L12 Au₃Ni (at a pressure of 4 GPa) was studied in PBEsol (remark: doubtful), where its N(E) within ~0.2 eV of EF equals 0.587 states/eV per atom.
hcp Co was studied in LDA, where its N(E) within ~0.2 eV of EF equals 0.960 states/eV per atom, its mean Fermi speed equals 3.369 10⁵ m/s, its electron spin polarization in an energy window around EF equals -34.35 % and its largest atomic spin magnetic moment equals 1.504 μB. As measured, Co (P63/mmc) has an ordered moment of 1.71 μB (powder, for Co).
Within r2SCAN, a two-dimensional (2D) nanosheet of MoReS₃Se (uniaxial strain of +1.5% parallel to the shortest primitive vector, no Poisson relaxation) is found to have a N(E) within ~0.2 eV of EF of 0.494 states/eV per atom.
Within r2SCAN, PbSi2CGe2 [P3m1] is found to have a N(E) within ~0.2 eV of EF of 0.261 states/eV per atom.
antiperovskite Cr3GaN [Pm-3m] was studied in PBE, where its N(E) within ~0.2 eV of EF equals 1.047 states/eV per atom.
AgCu₃Ni₂Sn₂ [R3m] was studied in PBE, where its N(E) within ~0.2 eV of EF equals 0.402 states/eV per atom.
Within PBE, ZrTa₄C₅ [C2/m] ((001) in-plane biaxial strain of -2.4%) is found to have a N(E) within ~0.2 eV of EF of 0.289 states/eV per atom, a strain energy Es of 30.09 meV atom⁻¹ and a mean in-plane stress σ∥ (positive = tensile) of -17.89 GPa.
ZrTi₂N₃ [P3̄m1] ((101̄0) in-plane biaxial strain of +1.5%) was studied in PBEsol, where its N(E) within ~0.2 eV of EF equals 0.373 states/eV per atom, its strain energy Es equals 7.627 meV atom⁻¹ and its mean in-plane stress σ∥ (positive = tensile) equals 8.017 GPa.
CdSb [P63mc] was studied in r2SCAN, where its N(E) within ~0.2 eV of EF equals 0.497 states/eV per atom and its mean Fermi speed equals 7.360 10⁵ m/s.
KLaHfNbO₆ [F4̄3m] was studied in PBE, where its N(E) within ~0.2 eV of EF equals 0.215 states/eV per atom.
Within r2SCAN, La₂Sc₂Si₃ [P6̄m2] (at a pressure of 1.5 GPa) is found to have a N(E) within ~0.2 eV of EF of 1.224 states/eV per atom.
L21 Ni₂ZnGe was studied in r2SCAN, where its N(E) within ~0.2 eV of EF equals 0.452 states/eV per atom, its mean Fermi speed equals 6.742 10⁵ m/s, its GH equals 41.17 GPa, its Young's modulus (Voigt–Reuss–Hill average) equals 114.6 GPa, its C11 equals 193.2 GPa and its C12 equals 167.3 GPa.